Simulation summary

PBE gives In substituting for Zn in ZnGa2Se4 [I-4] (under +3% of biaxial strain in the (001) plane, 1 in 5) (remark: doubtful) a ΔE_sub of 0.9 eV.
HSE06+D3(BJ)-ATM gives the (001) surface of W2MoSi6 [C222] (6.6 Å film) a computed E_gap of 0.0 eV.
LDA gives 3R-NbS2 [R3m] a DOS within ~0.4 eV of E_F of 0.706 states/eV per atom.
Experiment gives LiBiO3 (Pccn) an optical gap of 1.7 eV (diffuse reflectance). HSE06 gives LiBiO3 [No. 148] a computed widest DOS gap near the Fermi level E_F of 2.658 eV and a computed occupied-unoccupied gap of 2.658 eV.
r2SCAN predicts that a copper-for-silver substitution (CuAg) in Ni2AgSn [No. 166] (doped with 12.5% copper and biaxially strained by +1.6% in the (111) plane) has a DOS within ~0.4 eV of E_F of 0.547 states/eV per atom.
PBEsol gives the (100) surface of LaIrSi3 [No. 107] (6.4 Å thin film) a mean nearest-neighbour (NN) spacing of 2.514 Å, a film thickness measured between the outermost atomic centers of 4.374 Å and a closest atom–atom distance of 2.309 Å.
r2SCAN predicts that a neutral gallium vacancy (VGa) (next to 4 P) in In2Ga4P3Sb3 [No. 25] (pure-element reservoirs, 24-atom supercell) has a defect formation energy of 3.7 eV.
PBE gives the (010) surface of ZrTi2N3 [No. 71] (8.8 Å thin film) a mean nearest-neighbour (NN) spacing of 2.095 Å, a film thickness measured between the outermost atomic centers of 6.643 Å and a closest atom–atom distance of 2.022 Å.
PBE+D3(BJ) gives Bi4AsTeSe3Br [No. 8] a formation energy of -0.3 eV atom⁻¹.
rev-vdW-DF2 gives W2MoS4Se2 [No. 8] (remark: doubtful: it includes the strain energy of another functional's geometry) a formation energy of -0.9 eV atom⁻¹.
PBE predicts that a selenium-for-sulfur substitution (SeS) in ordered PbTe0.5S0.5 [No. 166] (in-plane biaxial strain of -1.5%, (0001) orientation (pseudocubic {111}), 1-in-7 substitution) has a ΔE_sub of 0.0 eV.
When bulk InN (P63mc) is measured, the band gap is 0.7 eV (photoluminescence). HSEsol predicts that the (11-20) surface of wurtzite InN (5.4 Å thin film) has a computed lowest direct band-gap energy E_dir of 1.185 eV.
PBEsol predicts that ordered PdTe0.5Se1.5 [No. 4] has a formation energy of -0.3 eV atom⁻¹.
PBE predicts that Cu2GaAlO4 [P-6m2] has an arithmetic mean of the Voigt and Reuss shear moduli of 67.61 GPa, a Hill-averaged Young's modulus of 177.6 GPa, a stiffness matrix element C11 of 250.3 GPa and a stiffness matrix element C12 of 76.86 GPa.
When Li3Sb (hexagonal, P63/mmc) is measured, the electron affinity is 2.9 eV (n-type photocathode). PBE0@PBE predicts that the (0001) surface of alpha-Li3Sb (8.3 Å thin film) has a CBM depth below vacuum of 1.6 eV.
BLYP gives the (100) surface of TiSi [No. 65] (7.3 Å thin film) a work function Φ of 3.2 eV.